DFT results

When TaGaAs (space group #5) is calculated with PET-OMat-S (machine-learned potential), the volume is 17 Å³/atom.
When Ta2WRu (space group P4/mmm) (-1.5% uniaxial strain along [110]) is calculated with PBEsol, the volume is 16 Å³/atom.
When Cd2SeTe (space group #156) is calculated with bond-order (force field), the volume is 31 Å³/atom.
When ScFeGe (space group P-62m) (-1.6% uniaxial strain along [0001]) is calculated with PBE, the volume is 16 Å³/atom.
When La2FeCoSi2 (space group P-4m2) (-1% biaxial strain in the (100) plane) is calculated with PBE, the volume is 20 Å³/atom.
When VHfTaS6 (space group #156) (+1% [1-100] uniaxial strain) is calculated with PBE+D3(BJ), the volume is 19 Å³/atom.
We ran PBEsol on Ga7N4P3 (space group #160) (+2% [0001] uniaxial strain) and found that its volume is 15 Å³/atom.
We ran PBE on SnPbSi6 (space group #160) and found that its volume is 24 Å³/atom.
When SiGeO4 (space group #65) is calculated with RPBE, the volume is 9 Å³/atom.
When PtSiCSn (space group #156) is calculated with rev-vdW-DF2, the volume is 16 Å³/atom.
We ran SevenNet-l3i5 (machine-learned potential) on Ti2NbMoN4 (space group P3m1) (-0.5% uniaxial strain along [1-100]) and found that its volume is 10 Å³/atom.
When NiAl (space group #166) is calculated with LDA, the volume is 12 Å³/atom. When NiAl (Pm-3m) is measured, the volume is 11.96 Å³/atom (diffraction).
We ran PBE on FeCoMn2 (space group F-43m) (+2% biaxial strain in the (111) plane) and found that its volume is 12 Å³/atom.
We ran PBE on Cu2InGaSe4 (space group #82) (biaxial ε∥ = -0.75%, (110) plane) and found that its volume is 24 Å³/atom.
When CsPbClI2 (space group #47) (P = 3 GPa) is calculated with WC, the volume is 37 Å³/atom.
When B2 HfRu (space group Pm-3m) is calculated with r2SCAN, the volume is 17 Å³/atom. Experiment gives it a volume of 16.90 Å³/atom (diffraction).